Computed values

When N-Nb2O5 in C2/m is calculated with HSE06, the electronic part of the relative permittivity (ε_el) is 4.51, the refractive index (RI) is 2.12, the n_max − n_min is 0.095, the normal-incidence reflectivity from ε_∞ is 0.130 and the electronic polarizability is 12.7 Å³ per formula unit. In the lab, Nb2O5 (B, C2/c) shows a refractive index of 2.64 (at 632.8 nm). When cubic Ge3N4 in I-43d is calculated with r²SCAN, the electronic part of the relative permittivity (ε_el) is 5.31, the lattice contribution to the permittivity ε_latt is 5.81, the refractive index (RI) is 2.30, the n_max − n_min is 0.000, the normal-incidence reflectivity from ε_∞ is 0.156 and the electronic polarizability is 11.1 Å³ per formula unit. As measured, Ge3N4 (Fd-3m) has a refractive index of 2.4 (Brillouin scattering combined with laser ultrasonics). When CsBaPS4 in Pnma is calculated with r2SCAN and r2SCAN+rVV10, the electronic part of the relative permittivity (ε_el) is 4.02, the lattice contribution to the permittivity ε_latt is 4.73, the refractive index (RI) is 2.00, the n_max − n_min is 0.042, the normal-incidence reflectivity from ε_∞ is 0.112 and the electronic polarizability is 23.7 Å³ per formula unit. When tetragonal Rb2Na4Co2O5 (rubidium sodium cobalt oxide) in P42/mnm is calculated with HSE06, the electronic part of the relative permittivity (ε_el) is 3.10, the refractive index (RI) is 1.76, the n_max − n_min is 0.016, the normal-incidence reflectivity from ε_∞ is 0.076 and the electronic polarizability is 20.7 Å³ per formula unit. When cubic Sr2Ge (strontium germanide) in Fm-3m is calculated with HSE06, the electronic part of the relative permittivity (ε_el) is 9.44, the refractive index (RI) is 3.07, the n_max − n_min is 0.000, the normal-incidence reflectivity from ε_∞ is 0.259 and the electronic polarizability is 19.7 Å³ per formula unit. We ran r2SCAN+U on hexagonal Mg2Mo3O8 (magnesium molybdenum oxide) in P63mc and found that its electronic part of the relative permittivity (ε_el) is 5.53, its lattice contribution to the permittivity ε_latt is 5.81, its refractive index (RI) is 2.35, its n_max − n_min is 0.642, its normal-incidence reflectivity from ε_∞ is 0.163 and its electronic polarizability is 20.5 Å³ per formula unit. When orthorhombic Al5Sb3Te3 in Pmm2 is calculated with HSE06, the electronic part of the relative permittivity (ε_el) is 8.32, the refractive index (RI) is 2.89, the n_max − n_min is 0.007, the normal-incidence reflectivity from ε_∞ is 0.235 and the electronic polarizability is 57.0 Å³ per formula unit. We ran HSE06 on orthorhombic Al2Ca5Si2N8 in Pbcn and found that its electronic part of the relative permittivity (ε_el) is 4.54, its refractive index (RI) is 2.13, its n_max − n_min is 0.029, its normal-incidence reflectivity from ε_∞ is 0.130 and its electronic polarizability is 28.3 Å³ per formula unit. When monoclinic TiTe2O6 in P21/c is calculated with r²SCAN, the electronic part of the relative permittivity (ε_el) is 4.58, the lattice contribution to the permittivity ε_latt is 20.1, the refractive index (RI) is 2.14, the n_max − n_min is 0.163, the normal-incidence reflectivity from ε_∞ is 0.132 and the electronic polarizability is 17.9 Å³ per formula unit. When tetragonal In2AlP3 (indium aluminum phosphide) in I-4m2 is calculated with HSE06, the electronic part of the relative permittivity (ε_el) is 8.39, the refractive index (RI) is 2.90, the n_max − n_min is 0.011, the normal-incidence reflectivity from ε_∞ is 0.237 and the electronic polarizability is 24.3 Å³ per formula unit. We ran r²SCAN on monoclinic La2B8O15 in P2/c and found that its electronic part of the relative permittivity (ε_el) is 3.41, its lattice contribution to the permittivity ε_latt is 8.49, its refractive index (RI) is 1.85, its n_max − n_min is 0.008, its normal-incidence reflectivity from ε_∞ is 0.088 and its electronic polarizability is 23.1 Å³ per formula unit. When tetragonal Fe2Sr3O5Br2 in I4/mmm is calculated with HSE06, the electronic part of the relative permittivity (ε_el) is 4.23, the refractive index (RI) is 2.06, the n_max − n_min is 0.071, the normal-incidence reflectivity from ε_∞ is 0.119 and the electronic polarizability is 24.5 Å³ per formula unit. We ran r2SCAN and r2SCAN+rVV10 on rhombohedral HgCd4Te5 (mercury cadmium telluride) in R3m and found that its electronic part of the relative permittivity (ε_el) is 8.69, its lattice contribution to the permittivity ε_latt is 3.85, its refractive index (RI) is 2.95, its n_max − n_min is 0.077, its normal-incidence reflectivity from ε_∞ is 0.243 and its electronic polarizability is 59.5 Å³ per formula unit. When orthorhombic Ba3In2P4 (barium indium phosphide) in Pnnm is calculated with r2SCAN and r2SCAN+rVV10, the electronic part of the relative permittivity (ε_el) is 8.78, the lattice contribution to the permittivity ε_latt is 6.94, the refractive index (RI) is 2.96, the n_max − n_min is 0.255, the normal-incidence reflectivity from ε_∞ is 0.245 and the electronic polarizability is 46.8 Å³ per formula unit. When elpasolite TbKCs2Cl6 is calculated with r2SCAN and r2SCAN+rVV10 (remark: has imaginary modes), the electronic part of the relative permittivity (ε_el) is 2.53, the refractive index (RI) is 1.59, the n_max − n_min is 0.000, the normal-incidence reflectivity from ε_∞ is 0.052, the electronic polarizability is 27.6 Å³ per formula unit and the highest LO frequency of the IR-active modes is 300 cm-1. When margarosanite (PbCa2Si3O9) is calculated with r²SCAN, the electronic part of the relative permittivity (ε_el) is 3.14, the lattice contribution to the permittivity ε_latt is 8.55, the refractive index (RI) is 1.77, the n_max − n_min is 0.068, the normal-incidence reflectivity from ε_∞ is 0.077 and the electronic polarizability is 19.5 Å³ per formula unit. When NiAs-type BaO in P63/mmc is calculated with HSE06, the electronic part of the relative permittivity (ε_el) is 3.89, the refractive index (RI) is 1.97, the n_max − n_min is 0.040, the normal-incidence reflectivity from ε_∞ is 0.107 and the electronic polarizability is 4.81 Å³ per formula unit. In the lab, BaO (Fm-3m) shows an electronic permittivity of 4 (square of refractive index) and a refractive index of 1.98 (at 589 nm, made by fusion). When monoclinic GaTaO4 (gallium tantalum oxide) in C2/m is calculated with r²SCAN, the electronic part of the relative permittivity (ε_el) is 3.93, the lattice contribution to the permittivity ε_latt is 8.38, the refractive index (RI) is 1.98, the n_max − n_min is 0.061, the normal-incidence reflectivity from ε_∞ is 0.109 and the electronic polarizability is 8.84 Å³ per formula unit. We ran HSE06 on Ca2CuF6 in Cmce and found that its electronic part of the relative permittivity (ε_el) is 2.21, its refractive index (RI) is 1.49, its n_max − n_min is 0.018, its normal-incidence reflectivity from ε_∞ is 0.038 and its electronic polarizability is 7.94 Å³ per formula unit. When rhombohedral Ba4CoRe2O12 (barium cobalt rhenium oxide) in R-3m is calculated with HSE06, the electronic part of the relative permittivity (ε_el) is 4.57, the refractive index (RI) is 2.14, the n_max − n_min is 0.045, the normal-incidence reflectivity from ε_∞ is 0.131 and the electronic polarizability is 34.0 Å³ per formula unit. When Bi3SbSe6 in P21/m is calculated with r2SCAN and r2SCAN+rVV10, the electronic part of the relative permittivity (ε_el) is 14.5, the lattice contribution to the permittivity ε_latt is 41.9, the refractive index (RI) is 3.81, the n_max − n_min is 0.698, the normal-incidence reflectivity from ε_∞ is 0.342 and the electronic polarizability is 57.2 Å³ per formula unit. When triclinic PdAs2F12 in P-1 is calculated with HSE06, the electronic part of the relative permittivity (ε_el) is 2.24, the refractive index (RI) is 1.50, the n_max − n_min is 0.097, the normal-incidence reflectivity from ε_∞ is 0.039 and the electronic polarizability is 13.3 Å³ per formula unit. When tetragonal InGeNbO6 in P42nm is calculated with r²SCAN, the electronic part of the relative permittivity (ε_el) is 4.85, the lattice contribution to the permittivity ε_latt is 17.4, the refractive index (RI) is 2.20, the n_max − n_min is 0.089, the normal-incidence reflectivity from ε_∞ is 0.141 and the electronic polarizability is 13.6 Å³ per formula unit. When Na5P3O10 in C2/c is calculated with r²SCAN, the electronic part of the relative permittivity (ε_el) is 2.23, the lattice contribution to the permittivity ε_latt is 5.12, the refractive index (RI) is 1.49, the n_max − n_min is 0.032, the normal-incidence reflectivity from ε_∞ is 0.039 and the electronic polarizability is 16.1 Å³ per formula unit. As measured, Na5P3O10 (α) has a refractive index of 1.478 (at 589 nm, middle principal value). We ran r2SCAN and r2SCAN+rVV10 on tetragonal La5InTe8 (lanthanum indium telluride) in I-4 and found that its electronic part of the relative permittivity (ε_el) is 11.6, its lattice contribution to the permittivity ε_latt is 12.8, its refractive index (RI) is 3.41, its n_max − n_min is 0.090, its normal-incidence reflectivity from ε_∞ is 0.299 and its electronic polarizability is 85.1 Å³ per formula unit. We ran HSE06 on CuAu-ordered GaInP2 in P-4m2 and found that its electronic part of the relative permittivity (ε_el) is 9.11, its refractive index (RI) is 3.02, its n_max − n_min is 0.018, its normal-incidence reflectivity from ε_∞ is 0.252 and its electronic polarizability is 16.0 Å³ per formula unit. When tetragonal AcOCl in P4/nmm is calculated with HSE06, the electronic part of the relative permittivity (ε_el) is 3.67, the refractive index (RI) is 1.92, the n_max − n_min is 0.032, the normal-incidence reflectivity from ε_∞ is 0.099 and the electronic polarizability is 7.28 Å³ per formula unit. When alluaudite-type NaMn3H2P3O12 is calculated with HSE06, the electronic part of the relative permittivity (ε_el) is 2.77, the refractive index (RI) is 1.66, the n_max − n_min is 0.041, the normal-incidence reflectivity from ε_∞ is 0.062 and the electronic polarizability is 20.3 Å³ per formula unit. When CaYAsSe in R3m is calculated with r2SCAN and r2SCAN+rVV10, the electronic part of the relative permittivity (ε_el) is 8.28, the lattice contribution to the permittivity ε_latt is 9.02, the refractive index (RI) is 2.88, the n_max − n_min is 0.209, the normal-incidence reflectivity from ε_∞ is 0.235 and the electronic polarizability is 17.2 Å³ per formula unit. When orthorhombic BaSi2O2N2 in Pbcn is calculated with HSE06, the electronic part of the relative permittivity (ε_el) is 3.49, the refractive index (RI) is 1.87, the n_max − n_min is 0.051, the normal-incidence reflectivity from ε_∞ is 0.092 and the electronic polarizability is 10.1 Å³ per formula unit. We ran r²SCAN on TaO2F in Imma (remark: has imaginary modes) and found that its electronic part of the relative permittivity (ε_el) is 3.93, its refractive index (RI) is 1.98, its n_max − n_min is 0.349, its normal-incidence reflectivity from ε_∞ is 0.108, its electronic polarizability is 7.15 Å³ per formula unit and its highest LO frequency of the IR-active modes is 1081 cm-1. When nickelaustinite (CaNiAsO5H) is calculated with r2SCAN+U and HSE06, the electronic part of the relative permittivity (ε_el) is 3.23, the lattice contribution to the permittivity ε_latt is 5.42, the refractive index (RI) is 1.80, the n_max − n_min is 0.030, the normal-incidence reflectivity from ε_∞ is 0.081 and the electronic polarizability is 9.96 Å³ per formula unit. When it is measured, the refractive index is 1.77 (nickelaustinite, at 589 nm, least principal value, natural, contains some Cu, Zn, Fe, Mg, Co).